Simulation summary

With PBE0, we obtain for CuSbOSe (space group R3m) (at 4 GPa) a calculated minimum vertical band gap of 2.591 eV.
Calculations on 6H-SiC (space group P63mc) (+1.8% shear strain between [11-20] and [0001]) with HSE06@PBE yield a calculated minimum vertical band gap of 4.168 eV. In experiments on unstrained SiC (cubic, F-43m), the smallest direct gap is 6.0 eV (300 K).
Calculations on tetragonal GeSi<sub>5</sub> (space group #119) with GW (G0W0@PBE) yield a calculated minimum vertical band gap of 1.116 eV.
With HSE06, we obtain for tetragonal CaO<sub>9</sub>Sn<sub>3</sub>Sr<sub>2</sub> (space group #123) (at 4.5 GPa) a calculated minimum vertical band gap of 4.493 eV.
With HSE06@PBE, we obtain for monoclinic AlGaSe<sub>3</sub> (space group #12) a calculated minimum vertical band gap of 0.909 eV.
With HSE06@PBE, we obtain for orthorhombic AlAsB<sub>2</sub>P<sub>2</sub> (space group #44) (-3% uniaxial strain along [010]) (remark: doubtful: the step to a band edge, which was taken from another method's bands, may not hold here) a calculated minimum vertical band gap of 1.199 eV.
With LDA, we obtain for monoclinic ordered SnS<sub>1.25</sub>Se<sub>0.75</sub> (space group #8) (-3% biaxial strain in the (001) plane) a calculated minimum vertical band gap of 0.302 eV. Experiment gives unstrained SnS1.25Se0.75 (alloy, P-3m1) an optical gap of 1.71 eV (300 K, piezoreflectance).
With HSE06@PBE, we obtain for TlTaO4 (space group Cmc21) a calculated minimum vertical band gap of 2.095 eV.
With GW (G0W0@PBE), we obtain for monoclinic AlGaN<sub>3</sub>Y (space group #8) (+3% uniaxial strain along [100]) a calculated minimum vertical band gap of 3.505 eV.
Calculations on cubic barium zirconate (space group #221) (+4.5% biaxial strain in the (001) plane) with GW (G0W0@PBE) yield a calculated minimum vertical band gap of 4.442 eV. Experimentally, unstrained BaZrO3 (cubic perovskite, Pm-3m) has a smallest direct gap of 4.89 eV (UV-visible transmittance).
Calculations on orthorhombic lanthanum niobate (LaNbO<sub>4</sub>) (space group #65) (on the lattice of YNbO4) with LAK yield a calculated minimum vertical band gap of 2.966 eV. In the lab, unstrained LaNbO4 (monoclinic fergusonite, C2/c) shows a band gap of 4.35 eV (powder, UV-vis diffuse reflectance).
Calculations on tetragonal Ruddlesden-Popper Hf<sub>2</sub>O<sub>7</sub>Sr<sub>3</sub> with HSE06 yield a calculated minimum vertical band gap of 5.503 eV.
Calculations on cubic zinc telluride (ZnTe) (space group #216) (+0.75% biaxial strain in the (001) plane) with GGA-PBE yield a calculated minimum vertical band gap of 1.037 eV. As measured, unstrained ZnTe (cubic, F-43m) has a band gap of 2.26 eV (300 K).
With LDA, we obtain for orthorhombic AlBN<sub>2</sub> (space group #59) a calculated minimum vertical band gap of 3.698 eV.
Calculations on tetragonal Br<sub>8</sub>CuSbSn<sub>2</sub> (space group #99) with HSE06 yield a calculated minimum vertical band gap of 1.555 eV.
Calculations on orthorhombic NbO<sub>7</sub>Y<sub>3</sub> (space group #65) with WC yield a calculated minimum vertical band gap of 2.815 eV.
With GGA-PBE, we obtain for monoclinic ordered Mg<sub>0.5</sub>Hg<sub>1.5</sub>TiSe<sub>4</sub> (space group #5) a calculated minimum vertical band gap of 0.566 eV.
Calculations on monoclinic ordered CdTe<sub>0.5</sub>Se<sub>0.5</sub> (space group #8) (-3% uniaxial strain along [010]) with r2SCAN+D3(BJ) yield a calculated minimum vertical band gap of 0.781 eV.
Calculations on trigonal S<sub>3</sub>SnZn (space group #156) (started as Cm) with HSE06@PBE yield a calculated minimum vertical band gap of 1.953 eV.
Calculations on Ge2N2O (space group Cmc21) with r²SCAN yield a calculated minimum vertical band gap of 3.504 eV.
With GW (G0W0@PBEsol), we obtain for molybdenum trioxide-II (+1% uniaxial strain along [010]) a calculated minimum vertical band gap of 3.953 eV. When MoO3 (orthorhombic alpha-MoO3, Pnma) is measured, the smallest direct gap is 3.2 eV (nanostructure, diffuse reflectance spectroscopy).
With HSE06@PBE, we obtain for rhombohedral BiNa<sub>2</sub>O<sub>6</sub>Sb (space group #146) (+2% biaxial strain in the (0001) plane, other dimensions held) a calculated minimum vertical band gap of 2.691 eV.
Calculations on monoclinic F<sub>3</sub>La<sub>2</sub>Lu<sub>2</sub>N<sub>3</sub> (space group #6) with HSE06@PBE yield a calculated minimum vertical band gap of 3.258 eV.
With HSE06@PBE, we obtain for tetragonal ordered MgSn<sub>0.5</sub>Si<sub>0.5</sub>N<sub>2</sub> (space group #82) (-3% biaxial strain in the (001) plane, other dimensions held) a calculated minimum vertical band gap of 4.045 eV.